Calculated properties

Task: estimate the DFT (PBEsol) result for Al2NP (R3m).
Answer: elastic constant C44 48.49 GPa, Hill-averaged Poisson ratio 0.294, Vickers hardness (empirical model) 8.133 GPa, polycrystalline P-wave velocity 8.199 km/s, isotropic aggregate V_S 4.428 km/s and elastic Debye temperature θ_D 597.3 K

Task: estimate the DFT (PBEsol) result for TaPb2AlO6 (Pmm2) (remark: doubtful).
Answer: m_e* 0.43 m_e

Task: estimate the DFT (PBE) result for SnGeSi4N8 (Pm).
Answer: average volume per atom 11.9 A^3/atom

Task: estimate the DFT (PBEsol) result for hexagonal NiSe (P63/mmc) (biaxially strained by +2% in the (0001) plane).
Answer: strain perpendicular to the (0001) plane -1.893 %

Experiment gives unstrained SiC (3C (zinc blende), F-43m) a highest zone-centre phonon of 797.5 cm⁻¹ (292 K, FTIR reflectance).
Task: estimate the Tersoff (force field) result for 3C-SiC (+1% uniaxial deformation along [001]) (remark: without LO-TO splitting).
Answer: maximum zone-center phonon frequency (no LO-TO splitting) 990 cm^-1

Q: What does r2SCAN+rVV10 give for Ti2SiGeN4O2 (P1) (biaxially strained by +0.5% in the (001) plane) (remark: doubtful)?
A: The hole effective mass (harmonic mean over directions) is 1.788 m_e.

Task: estimate the DFT (PBEsol) result for ReNBr (P-6m2).
Answer: calculated E_g 0.00 eV

Q: What does DFT (r2SCAN) give for Ga2AlN3 (P63mc)?
A: The average volume per atom is 11.1 A^3/atom.

Task: estimate the MACE-MPA-0 (machine-learned potential) result for PbSnSi2O8 (Pmmm).
Answer: ΔE_f -1.93 eV atom⁻¹

Task: estimate the MACE-MPA-0 (machine-learned potential) result for GaPtMn2 (Pmmm).
Answer: average volume per atom 14.3 A^3/atom

Task: estimate the DFT (r2SCAN) result for Sn2FeNaO6 (C2/c) (biaxially strained by -0.8% in the (001) plane) (remark: not the ground state).
Answer: average volume per atom 13.7 A^3/atom

Task: estimate the GW (G0W0@PBE) result for AlGa2As3 (P3m1) (biaxially strained by -0.8% in the (10-10) plane).
Answer: calculated direct gap E_g,dir 1.251 eV